Simulation summary

compound & space group & case & observed & theory & remark & result \\
\hline
Ti$_8$MnWCo$_2$ & C2/m, #12 & - & - & hybrid DFT (HSE06) & - & density of states within about 0.4 eV of the Fermi energy 0.814 states/eV per atom \\
CuNbO$_3$ & P2$_1$/c, #14 & -0.8% isotropic strain within the (100) plane & unstrained CuNbO3 (C2/m): smallest direct gap 2.09 eV (powder, diffuse reflectance) & DFT (PBEsol) & - & calculated smallest direct gap 0.887 eV \\
KLiZn$_3$O$_4$ & Cm, #8 & +0.5% isotropic strain within the (001) plane & - & SG4 & - & harmonic mean of the directional hole effective masses 1.026 m0 \\
YbFeIn2 & Cmcm & - & - & hybrid DFT (HSE06) & - & total magnetic moment per atom 0.70 μB/atom \\
Ti$_6$PdSn & P3, #143 & - & - & optB86b-vdW & doubtful: it includes the strain energy of another functional's geometry & enthalpy of formation -0.36 eV per atom \\
Nb$_4$CrMoB$_4$ & P4/m, #83 & - & - & SCAN+rVV10 & - & calculated band gap E$_g$ 0.00 eV \\
LiBaSrO6At & F-43m & - & - & DFT (PBEsol) & - & enthalpy of formation -1.85 eV per atom \\
rhombohedral antimony telluride & - & [1$\bar{1}$00]–[0001] shear strain: +2.25% & unstrained Sb2Te3 (rhombohedral, R-3m): band gap 0.3 eV & r2SCANh & - & calculated band gap E$_g$ 0.49 eV \\
In$_3$Al$_5$N$_7$P & P3m1, #156 & - & - & DFT (PBEsol) & - & atomic volume 13.1 A^3/atom \\
Ge$_2$Si & I4/mmm, #139 & - & - & MACE-MPA-0 (machine-learned potential) & doubtful & elastic tensor component C$_{11}$ 54.72 GPa; elastic tensor component C$_{12}$ 50.84 GPa; elastic tensor component C$_{44}$ -6.72 GPa \\
cobalt disilicide & Pnnm, #58 & - & - & hybrid DFT (HSE06) & doubtful: it includes the strain energy of another functional's geometry & relative energy E$_{rel}$ (reference: I4/mcm structure) 109.2 meV per atom \\
BeCdGeO$_4$ & I$\bar{4}$, #82 & - & - & hybrid DFT (HSE06) & - & atomic volume 12.1 A^3/atom \\
TaIrCoCu & F$\bar{4}$3m, #216 & - & - & DFT (PBEsol) & - & atomic volume 13.4 A^3/atom \\
Ge4SSe2Te & P4/mmm & - & - & DFT (PBEsol) & - & bulk modulus K 64 GPa \\
Nb$_2$Ti$_2$BiSb & I4mm, #107 & fixed Zr$_2$Ti$_2$BiSb cell & - & DFT (PBEsol) & - & mean NN distance 2.843 Å; mean distance d$_{avg}$ of the 5 nearest atoms from the Nb site 2.895 Å \\
SrTe$_3$ & P$\bar{4}$2$_1$m, #113 & P = 1 GPa & - & GAM & - & atomic volume 35.5 A^3/atom \\
BaRuPtO6 & P-31c & - & - & SevenNet-l3i5 (machine-learned potential) & - & bulk modulus K 85 GPa \\
LaCoSbS & R$\bar{3}$m, #166 & - & - & DFT (PBEsol) & - & atomic volume 23.5 A^3/atom \\
ordered PbS$_{0.25}$Se$_{0.5}$Te$_{0.25}$ & F222, #22 & - & - & MS1 & doubtful: it includes the strain energy of another functional's geometry & enthalpy of formation -0.43 eV per atom \\
MnAu$_5$ & Cmmm, #65 & - & - & DFT (r2SCAN) & - & total magnetic moment per atom 0.76 μB/atom \\
ThRhAs & F$\bar{4}$3m, #216 & - & - & M06-HF & - & median optical transition energy 8.626 eV \\
C$_2$N$_2$Se$_3$ & Pnma, #62 & P = 3 GPa & C2N2Se3 (Pnma) at ambient pressure: volume 21.99 Å³/atom (diffraction) & rVV10 & - & atomic volume 18.5 A^3/atom \\
elpasolite Cs$_2$NaYBr$_6$ & - & +1.6% isotropic strain within the (001) plane & unstrained Cs2NaYBr6 (Fm-3m): volume 36.12 Å³/atom (diffraction) & PET-OMat-S (machine-learned potential) & - & atomic volume 38.9 A^3/atom \\
CoAuCu$_4$Sn$_6$ & P$\bar{3}$m1, #164 & - & - & MACE-MPA-0 (machine-learned potential) & - & bulk modulus K 77 GPa \\
C6Cl4S4 & P21/c & -1.2% uniaxial strain along [001] & - & vdW-DF-cx & - & harmonic mean of the directional hole effective masses 3.142 m0 \\
Zr2I5Br & Amm2 & on the lattice of Zr2I5Cl & - & rVV10 & doubtful: a control may not isolate what it is meant to, or may not be quite as described & G$_{VRH}$ 11.18 GPa; E$_{Hill}$ 27.74 GPa \\
Ag$_2$CuSbTe$_4$ & I$\bar{4}$2m, #121 & - & - & WC & - & density of states within about 0.2 eV of the Fermi energy 0.444 states/eV per atom \\
ZnAs$_2$Te & R3m, #160 & +1% isotropic strain within the (0001) plane & - & HSE06+D3 & - & atomic volume 25.0 A^3/atom \\
ZnY2GeN4 & I-42m & - & - & SevenNet-0 (machine-learned potential) & - & bulk modulus K 112 GPa \\
Ti5Si & Cmmm & - & - & SOGGA11 & - & atomic volume 17.1 A^3/atom \\
TiAg$_2$Al & Fm$\bar{3}$m, #225 & - & - & DFT-LDA & - & bulk modulus K 143 GPa \\
MgLaPtIn3 & Pmma & -1.5% biaxial strain in the (001) plane & - & rMS-RPBEl & - & density of states within about 0.4 eV of the Fermi energy 0.349 states/eV per atom \\